Computed values

PbO, two-dimensional crystal, uniaxial strain of +2% parallel to the shortest primitive vector, no Poisson relaxation by PBEsol => energy relative to the unstrained cell 1.929 meV/atom, uniaxial stress, positive in tension 1.133 N/m
violarite (FeNi₂S₄) in Fd3̄m, (111)-plane biaxial strain: -0.75% by LDA => density of states within about 0.4 eV of the Fermi level 0.537 states/eV per atom
HfTaMo₂ in P4/mmm by PET-OMAD-S (machine-learned potential) => volume 17.0 Å³/atom
EuAg₂Ga in Pnma by PBE+U => lattice constant a 8.111 Å, lattice constant b 7.486 Å, lattice constant c 6.022 Å
CuInS₂ in R3̄m by SevenNet-l3i5 (machine-learned potential) => energy of formation -0.31 eV/atom; vs observed: CuInS2 (I-42d): formation enthalpy -222 kJ/mol (give or take 0.034, from 902 to 1,110 K, by Knudsen-cell mass spectrometry)
Ca₂YInSe₅ in Cmc2₁ by MACE-MPA-0 (machine-learned potential) => lowest optical phonon at the zone centre (negative if imaginary) 33.64 cm⁻¹
Al₄TeSe₂S in P3m1, +1.6% [11̄00] uniaxial strain, lateral dimensions fixed by PBE+D3(BJ) => hole mass (harmonic mean over directions) 0.313 m_e, energy relative to the unstrained cell 1.739 meV/atom, uniaxial stress, positive in tension 1.410 GPa
BaCaTi₂O₆ in Pmm2 by PBE => volume 13.0 Å³/atom
VWS₂Se₂ in P3m1, lattice parameters set to TaWS₂Se₂ values by PBE+D3(BJ) => mean distance to the nearest neighbour 2.440 Å, mean distance from the V site to its 6 nearest neighbours 2.437 Å
LiInHf₂O₆ in Pmm2 by PW91 (remark: doubtful) => hole mass (harmonic mean over directions) 2.027 m_e
Al₃P₂As in P3m1, (0001)-plane biaxial strain: +0.8% by LDA => hole mass (harmonic mean over directions) 0.304 m_e, energy relative to the unstrained cell 1.513 meV/atom, mean in-plane stress, positive in tension 1.444 GPa
AsNbO₄ in Cmmm by SevenNet-l3i5 (machine-learned potential) => energy of formation -1.77 eV/atom
LiCd₅O₃F₅ in R3m, (0001)-plane biaxial strain: +0.5% by PBEsol => mean electron mass 0.25 m_e
Bi4NO4Br in C2/m, -1.5% uniaxial strain along [010] by PBEsol => lattice constant a 11.88 Å, lattice constant b 3.542 Å, lattice constant c 8.584 Å, density 9.279 g/cm³, mean distance to the nearest neighbour 2.304 Å, shortest distance from O to its first shell of neighbours 2.183 Å
ScYO₃ in P3m1, P = 10 GPa by GW (G₀W₀@PBE) => theoretical band gap 5.80 eV; vs observed: ScYO3 (phase not stated): band gap 5.8 eV (film, co-sputtered on Ge)
WMoSe₄, two-dimensional crystal, ε_biax = +4% in plane by GFN1-xTB (tight binding) (remark: without LO-TO splitting) => top optical phonon 291 cm-1
Na₂ZnS₂ in P2₁/c by LDA => volume 20.0 Å³/atom
LaY₂LuO₆ in P3m1, +4.5% axial strain in the [0001] direction by WC => theoretical smallest direct gap 4.025 eV
wurtzite GaAs in P63mc by PBEsol => shear modulus (Hill average) 42.78 GPa, Young's modulus (Hill average) 106.6 GPa, elastic constant C11 132.9 GPa, elastic constant C12 45.24 GPa, elastic constant C13 29.15 GPa; vs observed: GaAs (F-43m): shear modulus 47 GPa (polycrystal, 298 K), Young's modulus 117 GPa
Ba₄OBr₆ in P6₃mc, -0.75% axial strain in the [0001] direction by PBE => energy relative to the unstrained cell 0.174 meV/atom, uniaxial stress, positive in tension -0.197 GPa
Ga2Si2O7 in C2/c by PBEsol => mean electron mass 0.39 m_e
NiPt₃Pd₂Au₂ in Fmm2, (010)-plane biaxial strain: +0.75% by PBE => lattice constant a 5.577 Å, lattice constant b 9.330 Å, lattice constant c 9.710 Å, density 16.44 g/cm³, mean distance to the nearest neighbour 2.754 Å, shortest distance from Ni to its first shell of neighbours 2.712 Å
FeNiB2 in Amm2 by WC => net moment 0.23 μB/atom
YScAl₂N₄ in Pmm2 by HSE06 => theoretical smallest direct gap 2.039 eV